{"compound": "Ga2B3P5", "space_group": "Imm2", "system": "-1.2% uniaxial strain along [001]", "method": "DFT (PBEsol)", "conduction-band effective mass [m_0]": 0.36}
{"compound": "InGaSe2", "space_group": "P-3m1, no. 164", "method": "PBE+D3(BJ)", "remark": "without LO-TO splitting", "top zone-centre optical mode [cm-1]": 264}
{"compound": "Ti2MoIr", "space_group": "Fm-3m, no. 225", "method": "SCAN", "density of states N(E) averaged over approximately EF ± 0.2 eV [states/eV per atom]": 0.766, "average vF [10⁵ m/s]": 4.093}
{"compound": "titanium orthosilicate (TiSiO4)", "space_group": "P2, no. 3", "system": "+1.5% biaxial strain parallel to (100)", "method": "MACE-MPA-0 (machine-learned potential)", "strain energy [meV per atom]": 1.108, "mean in-plane normal stress in the tension-positive convention [GPa]": 0.714}
{"compound": "AlB3P4", "space_group": "P-43m, no. 215", "method": "r2SCAN meta-GGA", "theoretical band-gap energy [eV]": 1.1}
{"compound": "TaGe", "space_group": "P63/mmc, no. 194", "method": "MACE-MPA-0 (machine-learned potential)", "B0 [GPa]": 115}
{"compound": "LiAuTe", "space_group": "Fddd, no. 70", "system": "under uniaxial strain of -1.5% in the [010] direction", "method": "DFT (PBE)", "strain energy [meV per atom]": 0.286, "applied uniaxial stress (σ > 0 for tension) [GPa]": -0.213}
{"compound": "Sc5AlN6", "space_group": "C2/m, no. 12", "system": "-0.5% biaxial strain parallel to (001)", "method": "DFT (PBEsol)", "strain energy [meV per atom]": 0.859, "mean in-plane normal stress in the tension-positive convention [GPa]": -2.371}
{"compound": "AgGaOTe", "space_group": "R3m, no. 160", "system": "2 GPa", "method": "DFT-LDA", "lattice parameter a [angstrom]": 3.083, "unit-cell edge length c [angstrom]": 24.97, "density [g cm⁻³]": 7.787, "mean NN distance [angstrom]": 2.490}
{"compound": "CuFe", "space_group": "P-6m2, no. 187", "system": "under biaxial strain of -3% in the (10-10) plane, other dimensions fixed", "method": "DFT (PBE)", "magnetic moment per atom [μ_B/atom]": 1.2, "measured": "unstrained CuFe (alloy, Fm-3m): saturation moment per atom = 1.162 μB (0 K, saturation magnetization)"}
{"compound": "Ga2SeS", "system": "isolated sheet", "method": "r2SCAN meta-GGA", "lowest Γ-point phonon frequency excluding acoustic modes (imaginary reported as negative) [cm-1]": 65.48}
{"compound": "MgPbZr2S6", "space_group": "Pmm2, no. 25", "system": "-0.5% biaxial strain parallel to (100)", "method": "PET-OMAD-S (machine-learned potential)", "average volume per atom [Å³/atom]": 27}
{"compound": "24R-silicon carbide", "system": "under uniaxial strain of -0.75% in the [0001] direction", "method": "DFT-LDA", "mean strain normal to the load axis [%]": 0.074}
{"compound": "TiTaAg2", "space_group": "P2/m, no. 10", "method": "DFT (PBEsol)", "remark": "doubtful: it includes the strain energy of another functional's geometry", "ΔEf [eV per atom]": 0.2}
{"compound": "palladium silicide (Pd2Si)", "space_group": "P63/mmc, no. 194", "method": "DFT (PBEsol)", "ΔEf [eV per atom]": -0.6, "measured": "Pd2Si (P-62m): formation enthalpy = -240 kJ/mol (298 K)"}
{"compound": "L12 NiPt3", "space_group": "Pm-3m, no. 221", "method": "PET-OMat-S (machine-learned potential)", "remark": "not the ground state", "B0 [GPa]": 224}